DFT results

rhombohedral TiCuW2 (R3m, #160) by PBE => density of states within about 0.2 eV of the Fermi level 1.069 states/eV per atom
cubic AgTe3 (Im-3m, #229), -0.75% uniaxial strain along [111] by PBE (remark: doubtful) => density of states within about 0.2 eV of the Fermi level 0.415 states/eV per atom, mean Fermi velocity 8.091 10⁵ m/s
cubic perovskite lead zirconate by SevenNet-0 (machine-learned potential) => volume 14.9 Å³/atom; vs experimental value: PbZrO3 (Pbam): volume 14.25 Å³/atom (300 K, diffraction)
rhombohedral PbSnI4 (R-3m, #166) by LDA (VWN) => hole mass (harmonic mean over directions) 0.818 m_e
rhombohedral MnCo3PbGa3 (R3, #146) by PBEsol => largest spin moment on one atom 3.013 μB
cubic lanthanum aluminate by PBEsol => volume 10.8 Å³/atom; vs experimental value: volume 11.08 Å³/atom (diffraction)
orthorhombic BaPbTi2O6 (Imm2, #44) by RPBE (remark: doubtful: it includes the strain energy of another functional's geometry) => energy of formation -2.50 eV/atom
trigonal GaAl2As3 (P3m1, #156) by PBE+D3 => volume 23.3 Å³/atom
orthorhombic PtNiSi2 (Pmn21, #31), +0.75% uniaxial strain along [010] by PBEsol => lattice constant a 3.487 Å, lattice constant b 5.380 Å, lattice constant c 5.746 Å, density 9.549 g/cm³, mean distance to the nearest neighbour 2.345 Å, shortest distance from Ni to its first shell of neighbours 2.346 Å
InGa2AlSe6 (R3) by PBE => volume 23.1 Å³/atom
trigonal TaNbC (P3m1, #156), P3m1 order with 10% unlike pairs by PBEsol (remark: doubtful: it includes the strain energy of another functional's geometry) => energy of formation -0.61 eV/atom
Bi2Al2As3Br3, ultrathin sheet by LDA (remark: doubtful) => electron affinity 4.28 eV
LiBO2 (P21/c), -0.5% biaxial strain in the (001) plane by r2SCAN => volume 9.2 Å³/atom; vs experimental value: unstrained LiBO2 (P21/c): volume 9.26 Å³/atom (diffraction)
cubic tellurium (Pm-3m, #221), +4.5% shear strain between [110] and [001] by PBE (remark: doubtful: the differences between the cells may be largely numerical noise or rounding) => density of states within about 0.2 eV of the Fermi level 0.599 states/eV per atom
YAH (yttrium orthoaluminate), -2.4% uniaxial strain along [1-100], other dimensions held by PBEsol => calculated smallest direct gap 4.083 eV
hexagonal tungsten disilicide (P6222, #180), +2% biaxial strain in the (11-20) plane, other dimensions held by PBEsol (remark: doubtful: the gap is so narrow that the bands may be crossed or inverted) => calculated band gap 0.03 eV; vs experimental value: WSi2 (hexagonal, P6222): band gap 0.4 eV (film, from temperature dependence of resistivity, resistivity versus temperature)
InBNP (R3m) by PBE+D3(BJ) => shear modulus (Hill average) 75.74 GPa, Young's modulus (Hill average) 191.0 GPa, elastic constant C11 244.6 GPa, elastic constant C12 65.59 GPa, elastic constant C13 61.27 GPa, elastic constant C33 343.7 GPa
HfSnS2Se2, ultrathin sheet, +3% biaxial strain in its plane by PBEsol => calculated band gap 0.00 eV
monoclinic PdNi7 (P2/m, #10), +3% biaxial strain in the (001) plane by LDA => net moment 0.59 μB/atom
rock-salt calcium oxide (Fm-3m, #225) by PBE => bulk modulus 106 GPa; vs experimental value: bulk modulus 105.9 GPa (lime, adiabatic, ultrasonic)
TbCo6Al6 (Immm) by PBE => volume 13.6 Å³/atom
rhombohedral aluminum carbide, +3% uniaxial strain along [0001] by PBEsol => lattice constant a 3.327 Å, lattice constant c 25.74 Å, density 2.906 g/cm³, mean distance to the nearest neighbour 1.987 Å, shortest distance from C to its first shell of neighbours 1.954 Å, longest distance from C to its first shell of neighbours 2.251 Å; vs experimental value: unstrained Al4C3 (D7_1 type, R-3m): a = 3.33, c = 24.98 Å; unstrained Al4C3 (hexagonal, R-3m): density 2.95 g/cm³ (298 K)
trigonal In3NAsSb (P3m1, #156), at 1 GPa by r2SCAN => volume 25.4 Å³/atom
trigonal Al8P2As3Sb3 (P3m1, #156), +2.4% uniaxial strain along [0001] by r2SCAN => mean transverse strain -0.433 %